First-principles data

When SnPtS₄ in P2/m is calculated with rev-vdW-DF2, the lowest q = 0 optical phonon frequency ν_opt (minus sign if imaginary) is 100.2 cm-1.
We ran PBE on C-site N (site 4 of 5) in 15R-carborundum (on 1 of 20 sublattice sites) (remark: doubtful: it includes the strain energy of another functional's geometry) and found that its energy of substitution is -0.06 eV.
We ran SCAN on the neutral O vacancy (site 2 of 4) in orthorhombic lanthanum orthotantalate (24 atoms per supercell, pure elements as reference) (remark: doubtful: it includes the strain energy of another functional's geometry) and found that its formation energy is 6.80 eV.
We ran PBEsol on CoCuSbAs in P3m1 and found that its N(E) within ~0.2 eV of EF is 0.656 states/eV per atom and its average Fermi velocity is 4.557 10⁵ m/s.
When S-site As in CuGaSSe in P3m1 (x_As = 11.1%) is calculated with BLYP, the N(E) within ~0.4 eV of EF is 0.196 states/eV per atom.
When the neutral C interstitial in rock-salt indium mononitride in Fm3̄m (32-atom cell, In-rich growth conditions) is calculated with PBEsol, the formation energy is 3.98 eV.
When Te-site Sb (4-fold site) in a sheet of lanthanum tritelluride (on 1 of 24 sublattice sites) is calculated with PBEsol, the a is 4.287 Å, the cell length b is 6.013 Å, the height difference Δz between the highest and lowest atoms is 7.874 Å and the change in the in-plane area per atom is 2.090 %.
When PbSiGe2 in Pmm2 is calculated with LAK, the N(E) within ~0.4 eV of EF is 0.045 states/eV per atom.
We ran WC on a (001)-cut slab of magnesium monoxide (thickness t ≈ 8 Å) and found that its theoretical bandgap is 3.76 eV.
When the (101) facet of ordered W₀.₅Mo₀.₅Si₂ in P4/mmm (11.9 Å thick) is calculated with PW91 (remark: doubtful: it includes the strain energy of another functional's geometry), the surface energy is 2.09 J m-2.
We ran PET-OMat-S (machine-learned potential) on AgAu in P6₃/mmc and found that its ΔEf is -0.05 eV per atom. Experiment gives Ag0.5Au0.5 (alloy, Fm-3m) a formation enthalpy of -0.95 kcal/mol (solid solution).
When the (100) facet of zinc monoxide in P4₂/mnm (8.3 Å thick) is calculated with PBE, the theoretical smallest direct gap is 1.164 eV. As measured, bulk ZnO (P63mc) has a band gap of 3.2 eV (bulk).
When the (100) facet of rutile-type silicon(IV) oxide (10.6 Å thick) is calculated with PBE0@PBE, the theoretical smallest direct gap is 7.275 eV. In experiments on bulk SiO2 (P42/mnm), the optical gap is 8.75 eV (single crystal, 290 K, optical absorption threshold).
When the (110) facet of WMoN in Imma (4.5 Å thick) is calculated with r2SCAN, the surface energy is 2.91 J m-2.
We ran PBE on O-site F (site 2 of 6) in La₃YO₆ in P3m1 (x_F = 5.56%) (remark: doubtful) and found that its lattice parameter c is 12.27 Å.
When a two-dimensional crystal of hafnium(IV) sulfide in P6₃mc (1-layer slab) is calculated with PBE (remark: doubtful: it includes the strain energy of another functional's geometry), the ΔEf is -1.65 eV per atom.
When N-site C (next to 4 In, 1 Sc and 1 Y) in YScInN₃ in I4mm (on 1 of 15 sublattice sites) is calculated with PBEsol, the net spin magnetisation per cell is 0.905 Bohr magnetons and the maximum local spin moment is 0.287 Bohr magnetons.
When Au-site Pb in Ba₂AgAuBi₂ in P6̄m2 (on 1 of 4 sublattice sites) is calculated with LDA, the a is 4.896 Å, the ⟨d⟩ from the doped site to its 3 NNs is 3.011 Å and the per-atom volume change ΔV/V0 is 2.397 %.
When Th2AsP in P4/mmm is calculated with r2SCAN, the bulk modulus K is 105 GPa.
When the (112̄0) facet of ordered Cd₀.₅Zn₀.₅O in R3m (5.1 Å thick) is calculated with PBEsol, the electron affinity is 4.53 eV.
We ran PBE on the (010) facet of Lu₂YN₃ in Immm (9.6 Å thick) (remark: doubtful: the gap is so narrow that the bands may be crossed or inverted) and found that its theoretical smallest direct gap is 0.114 eV.
When the (010) facet of CrB-type YGe in Cmcm (10.8 Å thick) is calculated with PW91 (remark: doubtful: it includes the strain energy of another functional's geometry), the surface energy is 0.95 J m-2.
We ran PBEsol on the (110) facet of MnFePdNi in Pmm2 (4.3 Å thick) and found that its work function Φ is 4.68 eV.
When Ga₂ScN₃ in Cm is calculated with r2SCAN+D3(BJ), the bulk modulus K is 176 GPa.
When the (101̄0) facet of gallium mononitride (11.2 Å thick) is calculated with HSE06@PBE, the electron affinity is 3.90 eV. Experimentally, it has an electron affinity of 4.06 eV ((10-10) face, scanning tunnelling spectroscopy in vacuum).
When the (112̄0) facet of molybdenum monophosphide in P6̄m2 (9.6 Å thick) is calculated with LDA, the work function Φ is 4.81 eV.
We ran LDA on the (110) facet of ordered Sc₀.₅Al₀.₅N in P4/mmm (6.4 Å thick) and found that its ionization energy is 3.83 eV.
We ran PBE on Ge-site Ga in Sn₂GeSTe₂ in P3m1 (on 1 of 4 sublattice sites) and found that its a is 4.269 Å, its lattice parameter c is 10.93 Å, its ⟨d⟩ from the doped site to its 6 NNs is 2.986 Å and its per-atom volume change ΔV/V0 is -0.984 %.
We ran PBEsol on Si₉C in R3m and found that its a is 3.698 Å, its lattice parameter c is 45.76 Å, its crystal density is 2.434 g/cc, its average nearest-neighbour interatomic distance is 2.212 Å and its separation of the closest pair of atoms is 1.910 Å.
We ran PET-OMat-S (machine-learned potential) on the (111) facet of alpha-elemental iron (4.9 Å thick) and found that its surface energy is 2.76 J m-2. When Fe (Im-3m) is measured, the mean surface energy is 1.95 J/m² (in ultra high vacuum or helium).
When RbH2PO4 in P21/m is calculated with HSE06@PBE, the theoretical bandgap is 6.77 eV.
We ran rev-vdW-DF2 on a neutral Ge antisite on the Te site (site 4 of 4) in hexagonal GST147 in P3̄m1 (36-atom simulation cell) and found that its theoretical occupied-unoccupied gap is 0.000 eV.